Simulation summary

[DFT (r2SCAN)] rhombohedral YNb₄C₅ in R3̄m, rhombohedral: volume per atom = 12 Å³/atom
[r2SCAN+rVV10] tetragonal TlTaO₄ in I4₁md, tetragonal: rigidity modulus = 46 GPa, Young's modulus = 127 GPa
[PET-OMAD, quasi-harmonic to first order (on a structure that the potential relaxed and DFT didn't)] monoclinic Ba₈PbGe₃ in Pm, monoclinic: MLIP-predicted CLTE at T = 300 K, averaged over the three axes = 18.3 ppm/K, Grüneisen γ (300 K, ML potential) = 1.08
[derived from a Pourbaix diagram (r2SCAN+rVV10, with tabulated energies of ions and oxides)] monoclinic YMn₂O₅(OH) in Cm, monoclinic: maximum Pourbaix decomposition energy per Mn atom at pH 14 from 0.6 to 1.5 V = 0.54 eV
[rev-vdW-DF2] KAsSeS in Pm: total magnetic moment per atom = 0.0 μ_B/atom
[the learned potential PET-OMATPES, at its own relaxed structure and not DFT's] ahrensite (iron orthosilicate): volume after relaxation with a machine-learning potential only = 9.80 Å³/atom, ML-potential formation energy at its own relaxed geometry = -2.022 eV per atom, energy above the convex hull after relaxation with a machine-learned potential alone = 20 meV per atom
[r2SCAN+U] WF3 in R-3: total magnetic moment per atom = 0.0 μ_B/atom
[r2SCAN+D4] triclinic NHCl₄ in P1̄, triclinic: volume per atom = 20 Å³/atom